Computed values

| Compound | Space group | Case | Functional | Remark | Calculated band gap [eV] | experimental value |
|---|---|---|---|---|---|---|
| Fe1 Ga1 O8 Ta2 | Cm, No. 8 | - | HSE | doubtful: two programs disagree under PBEsol | 3.3 | - |
| As2 O6 Pb1 | P-31m, No. 162 | on the lattice of PbV2O6 | rSCAN | - | 2.5 | - |
| Sc4SnTe3 | Pm-3m | - | r2SCAN+SOC | - | 0.0 | - |
| Bi2 Sb6 Sn3 | R3m, No. 160 | at 2 GPa | r²SCAN | - | 0.0 | - |
| MgPd4Zn2Ga | Amm2 | - | r²SCAN | - | 0.0 | - |
| Cd3 S1 Te2 | Imm2, No. 44 | -2% biaxial strain in the (001) plane | HSE | - | 1.1 | - |
| Al1 Nb3 Ti1 W3 | R3, No. 146 | - | PBEsol+DMFT | - | 0.0 | - |
| C1 Mg1 Sc2 Sn1 | P4/mmm, No. 123 | - | BLYP | - | 0.0 | - |
| AuGe4 | Ccce | - | MS-PBEl | - | 0.0 | - |
| C7H4BrNS | P2_1, No. 4 | at 4.5 GPa | GW (G0W0 from PBEsol) | - | 3.6 | - |
| Ag1 Se8 Ti6 | R-3, No. 148 | - | HSE | - | 0.0 | - |
| C7H5Br2NO2 | P-1, No. 2 | at 3 GPa | B3LYP | - | 4.0 | - |
| Cl3 Pb1 Rb1 | R-3c, No. 167 | - | HSE | - | 3.4 | - |
| Fe4N3 | I4/mmm | spins alternating (110) planes | HSE | - | 0.0 | - |
| Au1 Pd12 Sn3 | P4/mmm, No. 123 | +2% uniaxial strain along [001], other dimensions held | r²SCAN | - | 0.0 | - |
| Ba2 Cu2 Hf1 S5 | C2/m, No. 12 | - | MS0 | - | 0.4 | - |
| Ba2CaAu | Pmmn | -2.4% biaxial strain in the (100) plane | LDA | - | 0.0 | - |
| As3 Ga2 In3 P2 | Imm2, No. 44 | - | HSE | - | 1.0 | - |
| Ag1 Co2 Cu1 Ni12 | Cmmm, No. 65 | - | r²SCAN | - | 0.0 | - |
| Cu1 Ga1 O5 Sc2 | P3m1, No. 156 | - | HSE | - | 0.4 | - |
| Cl1 Co1 S1 | C2/m, No. 12 | on the lattice of VSCl | LDA | - | 0.6 | - |
| Ba1 Ge1 Hg1 Sr1 | F-43m, No. 216 | - | HSE | - | 0.2 | - |
| Al2 Nb1 Pt1 Ta4 | Pm, No. 6 | - | HSEsol+SOC | - | 0.0 | - |
| Al1 N4 Sc2 Y1 | Cm, No. 8 | on the lattice of Sc2InAlN4 | r2SCAN+rVV10 | - | 0.6 | - |
| Ca1 Se3 V1 | Pnma, No. 62 | - | PBEsol+DMFT | - | 0.0 | - |
| Hg2Zn2SSe3 | R3m | - | HSE | - | 0.6 | - |
| PbCd3S4 | Pm | +0.75% biaxial strain in the (001) plane | LC-ωPBE | - | 6.2 | - |
| Br1 Cl2 Rb3 | P-3m1, No. 164 | - | TPSS | - | 5.1 | - |
| calcite-type InBO3 | R-3c | +2% uniaxial strain along [1-100] | GGA-PBEsol | - | 2.8 | unstrained InBO3 (R-3c): band gap = 5.4 eV (powder) |
| C11H24Cl6In2Te2 | P-1, No. 2 | - | LDA | - | 3.3 | - |
| Al1 As4 In5 P2 | P4mm, No. 99 | +2% uniaxial strain along [110] | r²SCAN | - | 0.0 | - |
| Ce1 In1 Pt4 | F-43m, No. 216 | +2% biaxial strain in the (001) plane, other dimensions held | r2SCAN+SOC | - | 0.0 | unstrained Ce1 In1 Pt4 (cubic, F-43m): band gap = 0 eV (a metal, no gap) |